Calculated properties

With HSE, we obtain for tetragonal Fe1 O2 Sr1 (P4/mmm) (spin polarization neglected) a calculated energy band gap of 0.00 eV. With WC, we obtain for trigonal Al1 Ga1 N2 (P3m1) an electron band mass of 0.22 m_0. With r²SCAN, we obtain for orthorhombic Cr1 Ni1 O4 Zn1 (Imma) a magnetization M of 0.57 μ_B/atom. With revTPSS, we obtain for La2TiBiO6 (P4/mmm) (remark: doubtful) a D(E) averaged from about 0.2 eV below to about 0.2 eV above E_F of 0.442 states/eV per atom. With GGA-PBEsol, we obtain for tetragonal Ge2 Pb1 Si1 (P-4m2) an E_form of 0.21 eV per atom. With GGA-PBEsol, we obtain for tetragonal Cu6 Ni1 Pt1 (P4/mmm) (+3% biaxial strain parallel to (001)) a D(E) averaged from about 0.2 eV below to about 0.2 eV above E_F of 0.463 states/eV per atom, an energy relative to the unstrained structure of 3.368 meV/atom and a mean in-plane stress σ_∥ (positive = tensile) of 1.669 GPa. With LDA, we obtain for trigonal Al1 Ga3 In4 N8 (P3m1) (remark: doubtful: it includes the strain energy of another functional's geometry) an E_form of -0.49 eV per atom. Calculations on Ga4Al2P3Sb3 (Pm) with GGA-PBEsol (remark: doubtful) yield a θ_D from elastic constants of 313.7 K. Calculations on monoclinic Al1 Ga1 In2 N4 (Cm) ([100] axis strained uniaxially by -2%) with GFN1-xTB (tight binding) yield a cell volume per atom of 14.7 Å^3/atom. Calculations on orthorhombic Ca1 O6 Sr1 Ti2 (Cmmm) with HSE yield a calculated energy band gap of 3.36 eV. Calculations on monoclinic Ge1 Ni2 Si1 (P21) (+2.4% biaxial strain parallel to (001), zero out-of-plane strain) with MACE-MPA-0 (machine-learned potential) yield an energy relative to the unstrained structure of 13.32 meV/atom and a mean in-plane stress σ_∥ (positive = tensile) of 6.766 GPa. Calculations on galena (PbS) with PBE+SOC yield a cell volume per atom of 26.8 Å^3/atom. Experiment gives it a volume of 25.91 Å³/atom (150 K, diffraction). With SevenNet-0 (machine-learned potential), we obtain for trigonal As1 Br1 Cd2 (P3m1) a lowest zone-center optical phonon frequency (negative if imaginary) of 34.36 cm^-1. Calculations on cubic Al3 Ti1 (Pm-3m) (fixed HfAl3 cell) with MACE-MPA-0 (machine-learned potential) yield a K_0 of 68 GPa. In experiments on unstrained Al3 Ti1 (I4/mmm), the bulk modulus is 97 GPa (ultrasonic pulse echo). With GGA-PBEsol, we obtain for tetragonal Ge1 O4 Zr1 (P-4m2) (P = 12 GPa) a unit cell dimension a of 3.384 angstrom, a lattice parameter c of 5.199 angstrom, a mass density of 6.354 g cm⁻³, an average nearest-neighbor distance of 1.934 angstrom, a shortest Ge nearest-neighbour distance of 1.899 angstrom and a first-shell Ge bond distance (max.) of 1.899 angstrom. Calculations on orthorhombic O1 Ti2 Zr1 (Cmmm) (shear strain of +5.4% between the [001] and [100] directions) with PET-OMAD-S (machine-learned potential) yield an energy relative to the unstrained structure of 5.121 meV/atom and a shear stress of 2.106 GPa. Calculations on tetragonal Al1 In1 N4 Y2 (P-4m2) with PET-OMat-S (machine-learned potential) yield a K_0 of 119 GPa. With GGA-PBE, we obtain for orthorhombic Fe1 H1 S2 (Cmcm) (remark: doubtful) a cell volume per atom of 13.9 Å^3/atom. With r²SCAN, we obtain for trigonal Cu3 S4 Zn1 (P3m1) a cell volume per atom of 17.8 Å^3/atom. With MACE-MPA-0 (machine-learned potential), we obtain for monoclinic Al1 As2 In5 P4 (Cm) (remark: without LO-TO splitting) a highest-frequency Γ mode without LO–TO splitting of 388 cm^-1. With GGA-PBEsol, we obtain for AgTe (F-43m) a mass density of 6.563 g cm⁻³, an average nearest-neighbor distance of 2.685 angstrom, a unit cell dimension a of 6.200 angstrom and an average distance from the Te site to its 4 nearest neighbors of 2.685 angstrom. In the lab, AgTe (empressite, Pnma) shows a density of 7.61 g/cm³. Calculations on trigonal Al1 Ga2 In3 N6 (P3m1) (+3% axial strain along [11-20] at fixed cross-section) with GGA-PBEsol yield an average nearest-neighbor distance of 2.017 angstrom, a shortest Ga nearest-neighbour distance of 1.940 angstrom and a first-shell Ga bond distance (max.) of 2.054 angstrom. With GGA-PBEsol, we obtain for monoclinic O5 Sb1 Ta1 (Pm) a lowest zone-center optical phonon frequency (negative if imaginary) of 64.16 cm^-1. Calculations on orthorhombic Br3 Cl1 Na2 Pd1 (Amm2) with GGA-PBEsol (remark: doubtful) yield a hole effective mass m_h* harmonically averaged over directions of 1.976 m_0. Calculations on tetragonal O4 Sn1 Zn3 (P4/mmm) with GGA-PBEsol yield a cell volume per atom of 11.6 Å^3/atom. With r²SCAN, we obtain for orthorhombic As3 Mn4 Na4 P1 (Pmm2) (ferromagnetic order) a D(E) averaged from about 0.4 eV below to about 0.4 eV above E_F of 0.552 states/eV per atom, a spin polarization near the Fermi level of -14.87 % and a maximum site-projected spin moment of 2.516 μ_B. With PBE+U, we obtain for orthorhombic Cr1 Na1 O5 V1 (Pmn21) a cell volume per atom of 13.3 Å^3/atom. Calculations on PtSSe (P63mc) (at 1 GPa) with r²SCAN+D3(BJ) yield a unit cell dimension a of 3.496 angstrom, a lattice parameter c of 10.81 angstrom, a mass density of 8.884 g cm⁻³, an average nearest-neighbor distance of 2.475 angstrom and an average distance from the Pt site to its 6 nearest neighbors of 2.491 angstrom. Calculations on a 2D slab of As1 Bi1 Se2 Te1 (biaxial in-plane strain ε = -2%) with HSE03 yield a calculated lowest direct bandgap of 1.545 eV. With GGA-PBE, we obtain for cubic Fe4 Na1 Sb12 (Im-3) (+4.5% biaxial strain parallel to (001)) a magnetization M of 0.17 μ_B/atom. Calculations on CsMn2O3 (R-3m) with PBE+U yield a unit cell dimension a of 6.330 angstrom and a lattice parameter c of 20.32 angstrom. Calculations on cubic Cd3 Te4 Zn1 (P-43m) with r²SCAN yield a K_0 of 43 GPa.